Calculated properties

Calculations on SnMn6MgGe5 (P-6m2) with PBEsol yield a density of states within about 0.4 eV of the Fermi level of 0.668 states/eV per atom, a spin polarisation near the Fermi level of -3.96 %, a largest spin moment on one atom of 2.049 μB and an energy of mixing from MgMn6Sn6 and MgMn6Ge6 in the P6/mmm structure of 25.29 meV/atom. With PBEsol, we obtain for BiMn2As (P-6m2) a theoretical band gap of 0.00 eV. Calculations on ordered Sn0.5Ge1.5SiN4 (Pm) with LDA yield a theoretical widest gap near the Fermi level of 2.354 eV and a theoretical gap between filled and empty levels of 2.354 eV. With PET-OMat-S (machine-learned potential), we obtain for ordered Sn0.2Ge0.8S0.2Te0.8 (R3m) an elastic constant C44 of 22.87 GPa, a Poisson's ratio (Hill average) of 0.254, a longitudinal speed of sound in a polycrystal of 3.066 km/s, a transverse speed of sound in a polycrystal of 1.761 km/s and an elastic Debye temperature of 192.0 K. Calculations on the (110) surface of L10 NiFe (P4/mmm) (8.8 Å film) with RPBE yield a work function of 4.02 eV. With PBE+D3(BJ), we obtain for AgCaAs (11-20) (P63/mmc) (slab thickness = 6.6 Å) (remark: doubtful: it includes the strain energy of another functional's geometry) a surface energy of 1.24 J/m². With PBE, we obtain for a neutral zirconium monovacancy in ordered Hf0.5Zr0.5N (I41/amd) (supercell size: 32 atoms) a density of states within about 0.4 eV of the Fermi level of 0.254 states/eV per atom. With HSE06@PBE, we obtain for anatase hafnia (100) (slab thickness = 6.0 Å) an ionization potential of 7.65 eV. With r2SCAN, we obtain for Cd substituting for Al in AlN (F-43m) (1 in 16) a net spin moment of the cell of 1 μB and a largest spin moment on one atom of 0.133 μB. With HSE06@PBE, we obtain for cotunnite-type calcium hydride a theoretical smallest direct gap of 5.021 eV. Calculations on Sb substituting for Ge (next to 1 Ge and 3 Si) in Ge3Si (R3m) (1 in 21) with revPBE yield a theoretical widest gap near the Fermi level of 0.343 eV and a theoretical gap between filled and empty levels of 0.000 eV. With PBE, we obtain for Co2Hf3Ge3 (Cmcm) (remark: doubtful: it includes the strain energy of another functional's geometry) a formation energy of -0.64 eV per atom. With PBE, we obtain for iron (Fm-3m) (remark: doubtful) a volume of 10.3 Å³ per atom. When Fe (Im-3m) is measured, the volume is 11.77 Å³/atom (300 K, diffraction). With LDA, we obtain for cesium nickel trichloride (P63/mmc) a largest spin moment on one atom of 1.367 μB. As measured, it has an ordered moment of 1.1 μB (for Ni, neutron diffraction). Calculations on InTl3S4 (I422) with mBJ yield a hole mass (harmonic mean over directions) of 0.651 m_e. With PBE+D3(BJ), we obtain for a free-standing 2D crystal of MoW2S3Se3 (Cm) (layer count 1) a theoretical band gap of 1.68 eV.